Calculated properties

1. EuMnOSe in Cmc21: r²SCAN volume per atom 20.9 A^3/atom
2. Al2PbSe2S2 in Cccm: r2SCAN+rVV10 volume per atom 24.6 A^3/atom
3. Mn2V9 in C2/m: r²SCAN volume per atom 12.6 A^3/atom
4. Mg2GaO5B in Pbam: r²SCAN volume per atom 9.3 A^3/atom
5. VCrCl4 in C2/c: r2SCAN+U volume per atom 23.1 A^3/atom
6. ordered Hf0.75Zr2.25O in R32: r²SCAN volume per atom 17.8 A^3/atom
7. CrFr2Br4 in I4/mmm: r2SCAN+U+rVV10 volume per atom 36.8 A^3/atom
8. AlGa6Ag2 in R3: r²SCAN volume per atom 18.0 A^3/atom
9. SrNi2Ir in Pmmn: r²SCAN volume per atom 19.5 A^3/atom
10. CdZn2P2O8 in P-1: r²SCAN volume per atom 11.7 A^3/atom
11. Zr3MgN in Pm-3m: r²SCAN volume per atom 18.4 A^3/atom
12. Pu2Ba2O7 in Imma: r²SCAN volume per atom 16.9 A^3/atom
13. AgLi2Ge in R-3m: r²SCAN volume per atom 15.2 A^3/atom [measured: volume 15.20 Å³/atom (150 K, diffraction)]
14. PtSc3Ge3 in C2/m: r²SCAN volume per atom 18.5 A^3/atom
15. Au2La13 in P-1: r²SCAN volume per atom 34.9 A^3/atom
16. InSc5 in Cmmm: r²SCAN volume per atom 23.9 A^3/atom
17. Nb6SrK2Cl18 in R-3: r²SCAN volume per atom 24.7 A^3/atom [measured: volume 24.00 Å³/atom (273 K, diffraction)]
18. Ni5Mn2As3 in Cmc21: r²SCAN volume per atom 12.9 A^3/atom
19. NpDy2K2Se6 in C2/m: r2SCAN+rVV10 volume per atom 30.9 A^3/atom
20. GdY2PtAu2In3 in Amm2: r²SCAN volume per atom 22.6 A^3/atom
21. IrZr4C2 in Cmcm: r²SCAN volume per atom 16.3 A^3/atom
22. Mg2Ni3Al9 in C2/c: r²SCAN volume per atom 14.9 A^3/atom
23. SiSe in Cmc21: r2SCAN+rVV10 volume per atom 24.4 A^3/atom
24. Pt2Zn in P2/m: r²SCAN volume per atom 14.6 A^3/atom